Al2BiAs (space group #122); HSE; calculated minimum direct band gap 1.40 eV
V$_{4}$Cu$_{11}$O$_{16}$ (space group P$\bar{4}$m2, tetragonal), double counting: following, bands: pbesol, kelvin: 600; PBEsol+DMFT at 600 K; relative DMFT spectral weight of the magnetic ions at the poorer gap edge (taken as 0 for no gap or a gap set by a wide band) 0.00 %; Z$_{DMFT}$ 1
Ni$_{4}$Nb$_{4}$TaP$_{4}$ (space group I4/m, tetragonal), (211) slab, NM calculation; r²SCAN; γ$_{surf}$ 2.39 J/m2
VAl$_{2}$O$_{4}$ (space group C2, monoclinic); HSE; calculated E$_{gap}$ 2.17 eV
IrGa$_{2}$O$_{6}$ (space group P2$_{1}$2$_{1}$2, orthorhombic); HSE; calculated E$_{gap}$ 1.28 eV
MoSr$_{2}$OS$_{3}$ (space group Pnma, orthorhombic); r²SCAN; formation energy from the elements -1.81 eV/atom
cristobalite-type PON (space group I2$_{1}$2$_{1}$2$_{1}$, orthorhombic); the RPA on formation and cohesion (on r2SCAN's orbitals); formation energy in the random phase approximation -1.15 eV/atom; atomisation energy per atom within the random phase approximation (RPA) 4.68 eV/atom [experimental value: PON (alloy, I-42d): formation enthalpy = -371.7 kJ/mol (298 K, high-temperature solution calorimetry in sodium molybdate melt)]
Pt$_{5}$CrNb (space group P6/mmm, hexagonal); r²SCAN; ρ 16.45 g/cm3; energy above the convex hull of competing phases 297 meV atom⁻¹; cohesive energy per atom 5.77 eV/atom; DOS(E$_{F}$) 0.50 per eV per atom
PtRh$_{2}$La$_{3}$ (space group P6$_{3}$/mcm, hexagonal); r²SCAN; atomic volume 25.4 Å^3/atom
MoCu$_{2}$O$_{5}$ (space group I4$_{1}$/a, tetragonal); r2SCANh; maximum atomic magnetic moment μ$_{max}$ 0.68 Bohr magnetons; magnetic polarization J 0.00 T; min(E$_{non}$-FM) − E$_{FM}$ -5 meV per magnetic atom
RhBa$_{3}$As$_{3}$ (space group Pnma, orthorhombic); r²SCAN; formation energy from the elements -1.06 eV/atom
Sc4Mg3Ag3 (space group P4mm); r²SCAN; net magnetization 0.00 μB/atom